First-principles data

With r²SCAN+D3(BJ), we obtain for VB2F8 (space group C2/m, #12) a largest spin moment on one atom of 2.727 μB.
Calculations on ilmenite CdTiO3 (space group R-3) with MACE-MPA-0 (machine-learned potential) yield a formation energy of -2.42 eV per atom. Experiment gives it a formation enthalpy of -1231 kJ/mol (298 K, Barin's thermochemical tables).
Calculations on SnCd2GeAs4 (space group I-42m, #121) (+3% shear strain between [110] and [001]) with GGA-PBEsol yield a density of states within about 0.2 eV of the Fermi level of 0.112 states/eV per atom, an energy relative to the unstrained cell of 2.388 meV/atom and a shear stress of 0.954 GPa.
Calculations on 3R-MoSSe (space group R3m) with rev-vdW-DF2 yield a volume of 19.1 Å³ per atom.